Compound & Space group & Case & lab value & Method & Volume [Å^3/atom] \\
\hline
ordered Cd0.75Zn0.25Te & Pmm2, No. 25 & - & - & r²SCAN & 33.5 \\
Mg2CdZn2O5 & R-3m, No. 166 & +0.75% [1-100] uniaxial strain & - & GGA-PBEsol & 10.3 \\
Sc2SbSe & R3m, No. 160 & - & - & GGA-PBEsol & 22.4 \\
α-Sn & Fd-3m, No. 227 & +1.6% [001] uniaxial strain & unstrained Sn (Fd-3m): volume 34.19 Å³/atom (diffraction) & PET-OMat-S (machine-learned potential) & 37.0 \\
KSr2O6I & R-3, No. 148 & - & - & GGA-PBEsol & 15.4 \\
AgLi2PS4 & I-42m, No. 121 & - & - & GGA-PBEsol & 19.4 \\
In2Ga3N5 & Imm2 & - & - & r2SCAN0 & 12.7 \\
Na2AgInSe2 & P-6m2 & - & - & r²SCAN & 23.8 \\
SrNi2Zn3 & P6/mmm, No. 191 & - & - & WC & 16.1 \\
Ga8PAs7 & R3m & - & - & PET-OMat-S (machine-learned potential) & 23.4 \\
ZrTa2MoB4 & Pmm2, No. 25 & - & - & GGA-PBEsol & 11.3 \\
Rb2ZnO2 & I4/mmm, No. 139 & - & Rb2ZnO2 (P21/c): volume 21.15 Å³/atom (diffraction) & PET-OMat-S (machine-learned potential) & 24.4 \\